Calculated properties

Formula, Symmetry, Case, observed, Method, Remark, Result
trigonal LaCe₂O₃, "P3̄m1, trigonal", -, -, MS2, -, calculated band gap 0.0 eV
B2 ZrNi, -, -, "ZrNi (CrB type, Cmcm): band gap 0 eV (a metal, no gap)", PBE, -, calculated band gap 0.0 eV
tetragonal ordered Ta₀.₅Nb₀.₅Ru₃, "P4/mmm, tetragonal", +1.2% shear strain between [001] and [110], -, r2SCAN, -, mean distance to the nearest neighbour 2.729 Å; shortest distance from Nb to its first shell of neighbours 2.730 Å; longest distance from Nb to its first shell of neighbours 2.753 Å
CdMnSeTe, R3m, spins alternating (0001) planes, -, PBE, -, net moment 0.0 μB per atom
monoclinic ordered Si₀.₅Ge₀.₁₂₅Sn₀.₃₇₅, "Cm, monoclinic", -, -, r2SCAN, -, volume 26 Å³ per atom
CaInAs, P63/mmc, -, -, PBEsol, -, density 5.177 g/cm³; mean distance to the nearest neighbour 3.040 Å; lattice constant a 4.997 Å; lattice constant c 6.816 Å; mean distance from the In site to its 3 nearest neighbours 2.885 Å
tetragonal Pt₂ThSi₂, "I4/mmm, tetragonal", -1.2% biaxial strain in the (100) plane, -, r2SCAN, -, volume 18 Å³ per atom
Mg3Zn5O8, Pm, -1% uniaxial strain along [001], -, PBEsol, -, mean electron mass 0.24 electron masses
wurtzite InAs, -, -, InAs (F-43m): volume 27.79 Å³/atom (diffraction), r²SCAN+rVV10, -, volume 28 Å³ per atom
SnGeBi4Te8, -, sheet, -, LDA, -, ionization potential 5.3 eV
Mg3Zn2S5, I4/mmm, -, -, PBE+D3(BJ), -, volume 17 Å³ per atom
orthorhombic PtZnO₃, "Cmcm, orthorhombic", at 4 GPa, -, PBE, -, volume 10 Å³ per atom
monoclinic Al₂GaInSe₆, "Pm, monoclinic", -, -, MACE-MPA-0 (machine-learned potential), -, lowest optical phonon at the zone centre (negative if imaginary) 27.64 cm⁻¹
trigonal Cd₅CuO₆, "P31m, trigonal", -, -, revTPSS, -, largest spin moment on one atom 0.611 μB
Si5Ge2CSn2, Imm2, at 1.5 GPa, -, PET-MAD-S 1.6 (machine-learned potential), -, volume 21 Å³ per atom
PdFe, P4/mmm, on the lattice of NiFe, -, PBEsol, -, calculated band gap 0.0 eV
orthorhombic Nb₂CP, "Pmc2₁, orthorhombic", at 4.5 GPa, -, optB88-vdW, -, density of states within about 0.2 eV of the Fermi level 0.550 states/eV per atom
orthorhombic RuOS, "Pmn2₁, orthorhombic", -, -, HSE06@PBE, -, calculated smallest direct gap 2.869 eV
cubic HgSb₃, "Pm3̄m, cubic", on the lattice of HgBi3, -, SCAN, -, density of states within about 0.2 eV of the Fermi level 0.773 states/eV per atom
Cs2In2Br3F3, R3m, -, -, HSE06, -, calculated smallest direct gap 3.675 eV
tetragonal HfCe₃O₈, "P4/mmm, tetragonal", -, -, r2SCAN, -, energy of formation -3.7 eV per atom
cubic PbTiO3, Pm-3m, -, -, WC, doubtful: it includes the strain energy of another functional's geometry, energy relative to the R3m structure 11.05 meV/atom
Ta2O5, Cmmm, -1% biaxial strain in the (001) plane, -, PBEsol, -, longest distance from Ta to its first shell of neighbours 2.173 Å; strain normal to the (001) plane 0.110 %
monoclinic CdPb₃Se₄, "C2/m, monoclinic", -1.5% biaxial strain in the (100) plane, -, rSCAN, -, volume 27 Å³ per atom
orthorhombic W₆Ti, "Fmmm, orthorhombic", -, -, PBEsol, -, lattice constant a 3.149 Å; lattice constant b 4.474 Å; lattice constant c 31.19 Å; density 17.40 g/cm³; mean distance to the nearest neighbour 2.723 Å; shortest distance from W to its first shell of neighbours 2.717 Å
spinel Rh₂CdO₄, -, -, -, PBE, -, lowest optical phonon at the zone centre (negative if imaginary) 115.5 cm⁻¹; birefringence (extraordinary less ordinary index) 0.000
cubic Sn, "Fm3̄m, cubic", -, Sn (I41/amd): volume 27.05 Å³/atom (diffraction), PET-OMat-S (machine-learned potential), -, volume 28 Å³ per atom
orthorhombic NbTaK₂O₆, "Pmm2, orthorhombic", +2.4% shear strain between [001] and [100], -, PBE, "doubtful: the cells may differ in a second way, such as a distortion that only some of them made, so their differences needn't come from the stated change", mean distance to the nearest neighbour 2.106 Å; shortest distance from Nb to its first shell of neighbours 1.860 Å; longest distance from Nb to its first shell of neighbours 2.250 Å
monoclinic Ru₄HfSrSi₄, "C2/m, monoclinic", -1.6% biaxial strain in the (010) plane, -, PBEsol, -, volume 16 Å³ per atom
hexagonal Ir₅Th, "P6/mmm, hexagonal", -, -, PBEsol, -, density of states within about 0.2 eV of the Fermi level 1.080 states/eV per atom
monoclinic NiCoRu₂Si₈, "P2/m, monoclinic", -, -, PET-OMat-S (machine-learned potential), without LO-TO splitting, top optical phonon 355 cm⁻¹
hexagonal ReMoTe₄, "P6̄m2, hexagonal", -, -, r2SCAN, -, net moment 0.2 μB per atom